formula; space group; system; observed; functional; remark; result
PF3; Ama2; -; -; r²SCAN+D3(BJ); -; median of the optical transition energies 11.98 eV
ZrCrSi4C6; Pmm2; -2% uniaxial strain parallel to [001]; -; r2SCAN; -; atomic volume 11 Å³/atom
Zr6AlCrO2; Amm2; -; -; PBEsol; -; average DOS within approximately ±0.2 eV of the Fermi level 0.740 states/eV per atom
Cs2PdIClBr2; Pm; -; -; PET-OMat-S (machine-learned potential); -; atomic volume 45 Å³/atom
AgF2; Immm; +4.5% biaxial strain in the (010) plane, other dimensions held; -; r²SCAN+D3(BJ); -; "mean distance to the closest neighbouring atom 2.165 angstrom; shortest Ag–neighbor distance in the first coordination shell 2.165 angstrom; longest Ag–neighbour distance in the first coordination sphere 2.165 angstrom"
Ti3Mo; Imma; -; -; v2-sregTM; -; computed bandgap energy 0.0 eV
C6H12N2PdS4; P-1; -; a = 6.482, b = 7.034, c = 7.68 Å (295 K, X-ray diffraction, on the paper's own axes); HSE06+D3; -; "cell parameter a 6.465 angstrom; b lattice parameter 7.048 angstrom; length of lattice vector c 7.584 angstrom; density ρ 2.015 g/cc; mean distance to the closest neighbouring atom 1.274 angstrom; shortest Pd–neighbor distance in the first coordination shell 2.311 angstrom"
GaAl4P4As; R3m; +1.2% shear, axes [0001] and [11-20]; -; HSE06; -; computed bandgap energy 2.0 eV
C4Br6; C2/m; -; -; r²SCAN+D3(BJ); doubtful; direction-averaged hole mass mh (harmonic mean) 1.768 m0
YSc2In2N5; R3m; +0.75% uniaxial strain parallel to [0001]; -; PET-OMAD-S (machine-learned potential); -; "total energy per atom referenced to zero strain 0.620 meV/atom; uniaxial stress (tension positive) 2.186 GPa"
chalcopyrite MgSiP2; I-42d; -; band gap 2.34 eV (chalcopyrite, UV-vis-NIR transmittance); r2SCAN; -; computed minimum vertical band gap 1.620 eV
RuPdAs; F-43m; -; -; PET-OMat-S (machine-learned potential); -; "G_Hill 72.83 GPa; Hill-averaged Young's modulus 191.7 GPa; elastic stiffness constant C11 313.9 GPa; elastic stiffness constant C12 103.0 GPa; elastic stiffness constant C44 56.65 GPa; Poisson's ratio (Voigt–Reuss–Hill average) 0.316"
RbCuGe2; P42/mmc; -; -; AM05; -; ΔEf 0.6 eV/atom
KRbSe2O8F2; P1; -2% equibiaxial strain in (010); -; optB88-vdW; -; computed bandgap energy 2.9 eV
MoPtGa; Cmmm; -; -; HSE06; doubtful: it relaxed to a cell whose proportions differ from the given one's by over 8%; ΔEf -0.3 eV/atom
TiPt2Al; P4/mmm; -2% equibiaxial strain in (001); -; HSE06; doubtful; total energy per atom referenced to zero strain 14.59 meV/atom
ScNbMnFe; P-43m; -; -; r2SCAN; doubtful: it includes the strain energy of another functional's geometry; configurational energy (F-43m ordering taken as zero) -19.49 meV/atom
TaMn2Ga; P4/mmm; +2.4% equibiaxial strain in (001); -; rMS-RPBEl; -; net magnetization 0.5 μB per atom
Ca2CO4; Pnma; -; -; r2SCAN; -; electron effective mass m* 0.81 m0
CsInZnSe2; Cmme; -; -; PBEsol; doubtful: the gap is so narrow that the bands may be crossed or inverted; computed minimum vertical band gap 0.213 eV
Mg6BiSbN; F-43m; -; -; PBEsol; -; average DOS within approximately ±0.2 eV of the Fermi level 0.410 states/eV per atom
NiAs-type NbS; -; -; -; HSE06; -; computed bandgap energy 0.0 eV
TlMgSbBr6; P312; -; -; PBEsol+D3; -; computed minimum vertical band gap 2.688 eV
K2Cd; P6/mmm; on the lattice of K2Ag; -; BLYP; doubtful; "average DOS within approximately ±0.2 eV of the Fermi level 0.739 states/eV per atom; Fermi velocity averaged over the Fermi surface 4.855 10⁵ m/s"